| Formula | Space group | System | Functional | Result | measured |
|---|---|---|---|---|---|
| ordered In0.25Al0.75As | R3m, rhombohedral | temperature: 300 | Boltzmann equation in r2SCAN+rVV10 | isotropically averaged lattice contribution to the thermal conductivity at 300 K (vdW-corrected r2SCAN) 26.5 W m⁻¹ K⁻¹; κ_lat along the lowest-conductivity axis (T = 300 K, BTE, r²SCAN) 14.09 W m⁻¹ K⁻¹; lattice thermal conductivity anisotropy ratio κ_max/κ_min at 300 K (BTE, r2SCAN) 2.32; average relative linewidth ⟨Γ/ω⟩ at 300 K from the r2SCAN phonon Boltzmann equation 0.44 %; relative coherence contribution to the lattice thermal conductivity at 300 K (BTE, r2SCAN) 0.59 % | - |
| Cu2GeO3 | Amm2, orthorhombic | - | HSE06 | computed E_g^dir 2.55 eV; density ρ 4.59 g/cm3; decomposition energy ΔE_d (compound minus competing phases) 164 meV per atom | - |
| CuRbGeS3 (101) surface | P4cc, tetragonal | - | r2SCAN | specific surface energy 0.29 J/m² | - |
| SnIn2MgN4 | Pmn2_1, orthorhombic | donors: 5, acceptors: 5, bias: 0.3 | Kwant, on bands from HSE06 with spin-orbit coupling | tunnelling current density under 0.3 V reverse bias 3.6 log₁₀ of A/cm²; zero-bias tunneling resistance -2.8 log₁₀ of Ω cm²; forward-bias peak tunneling current 1 log₁₀ of A/cm² | - |
| Na3Li3As2 | P21/m | - | r2SCAN | G-modulus 22 GPa; modulus of elasticity 54 GPa | - |
| C15 V2Ta | Fd-3m, cubic | - | r2SCAN | G-modulus 31 GPa; modulus of elasticity 89 GPa | shear modulus = 47.8 GPa (10 K, resonant ultrasound spectroscopy); V2Ta (alloy, Im-3m): Young's modulus = 143.8 GPa (295 K, resonant ultrasound spectroscopy) |
| Sn2Li2TeSe2 | R-3m, rhombohedral | - | r2SCANh | volume per atom 25.1 Å³/atom | - |
| ζ-Ti4N3 | - | - | r2SCAN | superconducting gap variation across the Fermi surface (r2SCAN, SOC-corrected where applicable) 52 %; clean-limit λ_L (r2SCAN, SOC-corrected where applicable) 67 nm; coherence length ξ of the defect-free superconductor from r2SCAN, with any correction for spin-orbit interaction 118 nm; λ_ep⟨(ħω)²⟩ in r²SCAN, including any correction for spin–orbit coupling 949 meV²; α²F-weighted log-average phonon energy from r2SCAN, including any correction for SOC 34.7 meV | - |
| K2CdSnTe4 | I-4 | - | r2SCAN | volume per atom 40.2 Å³/atom | - |
| VCrMnO6 | P4_2nm, tetragonal | - | r2SCAN+U | incompressibility 237 GPa | - |
| CuTiO3 (copper(II) titanate) | P-1, triclinic | - | HSEsol | ΔH_f -2.25 eV per atom | - |
| SrCaZn2O4 | P21/c | temperature: 300 | r2SCAN | phonon thermal conductivity along the c axis at 300 K from r2SCAN Boltzmann transport calculations 2.53 W m⁻¹ K⁻¹ | - |